Calculated properties

| crystal | symmetry | system | experiment | functional | result |
|---|---|---|---|---|---|
| Fr<sub>2</sub>Te | Fm-3m, cubic | (111) face | - | r²SCAN+rVV10 | IP 3.1 eV |
| Fe<sub>5</sub>OsAl<sub>2</sub> | P-4m2, tetragonal | - | - | r2SCAN | magnetic anisotropy field μ₀H_K calculated self-consistently with r²SCAN 1.3 T; magnetic hardness parameter κ (self-consistent r2SCAN) 0.66; theoretical maximum BH product from self-consistent r2SCAN calculations 445 kJ/m³; magnetization μ_0M (r2SCAN) 1.50 T |
| NbVAsP | P2<sub>1</sub>/m, monoclinic | - | - | r2SCAN | average volume per atom 16 Å³/atom |
| CuVF4 | P-1 | - | - | r²SCAN+U | ΔE<sub>f</sub> -2.5 eV/atom |
| Ba(BF<sub>4</sub>)<sub>2</sub> | Fddd, orthorhombic | - | Ba(BF4)2 (C2/m): volume 12.61 Å³/atom (200 K, diffraction) | r2SCAN | average volume per atom 14 Å³/atom |
| NiBSb2 | P2/m | - | - | r²SCAN+rVV10 | ΔE<sub>f</sub> 0.0 eV/atom |
| Hf<sub>2</sub>VN<sub>4</sub> | Pnma, orthorhombic | - | - | r2SCAN | density 10.12 g cm⁻³; ΔE vs. competing phases 176 meV per atom; energy of cohesion 6.68 eV/atom |
| NiSi<sub>2</sub>O<sub>5</sub> | P2/c, monoclinic | - | - | PET-OMat, harmonic, on a structure that the potential relaxed and DFT didn't | frequency of the softest zone-centre optic mode with a machine-learning interatomic potential (negative when imaginary) 81 cm^-1; MLIP highest zone-center phonon frequency without the non-analytical correction 1149 cm^-1; minimum phonon frequency over cell-doubling q-points with a machine-learned interatomic potential (negative values denote imaginary frequencies) 58 cm^-1; largest imaginary phonon frequency from a machine-learning potential (given as negative, 0 if none) 0 cm^-1; highest phonon frequency from a machine-learned interatomic potential 1249 cm^-1; ⟨ω<sub>ph</sub>⟩ (ML potential) 486 cm^-1 |
| Mn2Au3Sb3 | P4/mmm | - | - | r²SCAN+rVV10 | max. atomic moment 4.11 μ_B; volume magnetization μ<sub>0M</sub> 0.00 T; magnitude of the spin polarisation of the Fermi-level density of states 0.00 %; energy change from FM to the most stable non-FM ordering -26 meV per magnetic atom |
| ScZrO3 | R32 | (0001) surface | - | r2SCAN | surface energy σ 1.3 J m⁻² |
| Ti<sub>7</sub>Ru<sub>4</sub>Os<sub>5</sub>Sb<sub>4</sub> | R3m, rhombohedral | - | - | r2SCAN | modulus of rigidity (G) 108 GPa; Young's modulus of elasticity 277 GPa |
| Ni<sub>2</sub>NbO<sub>5</sub> | P-1, triclinic | - | - | r²SCAN+U | computed VBM–CBM gap 0.8 eV |